Q: What does r2SCAN give for NaO$_4$Ru$_2$ (Pnma)?
A: The mean atomic volume is 10.6 Å³ per atom.

Task: estimate the r2SCAN result for GePd$_3$Sc (P2$_1$/m).
Answer: mean atomic volume 16.2 Å³ per atom

Task: estimate the r2SCAN result for N$_4$TiW$_3$ (Pm-3m).
Answer: mean atomic volume 10.0 Å³ per atom

Task: estimate the r2SCAN+U+rVV10 result for dilithium cuprate (Immm).
Answer: mean atomic volume 9.6 Å³ per atom
In the lab, it shows a volume of 9.80 Å³/atom (diffraction).

Task: estimate the r2SCAN result for La3ScGe3 (R3c).
Answer: mean atomic volume 27.2 Å³ per atom

Task: estimate the r2SCAN+U result for CrIn$_2$O$_3$ (C2/m).
Answer: mean atomic volume 19.5 Å³ per atom

Q: What does r2SCAN give for rock-salt cerium(III) nitride?
A: The mean atomic volume is 16.4 Å³ per atom.
When it is measured, the volume is 15.73 Å³/atom (diffraction).

Q: What does r2SCAN give for CaCuNiTe$_3$ (P3)?
A: The mean atomic volume is 25.7 Å³ per atom.

Task: estimate the r2SCAN result for Hf2Co3IrIn2 (Pn-3m).
Answer: mean atomic volume 15.9 Å³ per atom

Task: estimate the r2SCAN result for Ga$_2$Sn$_3$Sr (P4$_2$/mmc).
Answer: mean atomic volume 29.3 Å³ per atom

Task: estimate the r2SCAN result for ordered W$_{0.5}$Mo$_{0.5}$N$_2$ (P2$_1$2$_1$2$_1$).
Answer: mean atomic volume 12.0 Å³ per atom

Q: What does r2SCAN give for Al$_2$CoGa (P6$_3$/mmc)?
A: The mean atomic volume is 13.8 Å³ per atom.

Q: What does r2SCAN give for Fe$_6$O$_{19}$Ta$_4$ (P-31m)?
A: The mean atomic volume is 14.7 Å³ per atom.

Q: What does r2SCAN+rVV10 give for AlS$_3$Ti (R3m)?
A: The mean atomic volume is 18.1 Å³ per atom.

Task: estimate the r2SCAN result for BaFeTe3 (Aea2).
Answer: mean atomic volume 33.5 Å³ per atom

Q: What does r2SCAN+U give for F$_6$FeMo (P2/m)?
A: The mean atomic volume is 16.1 Å³ per atom.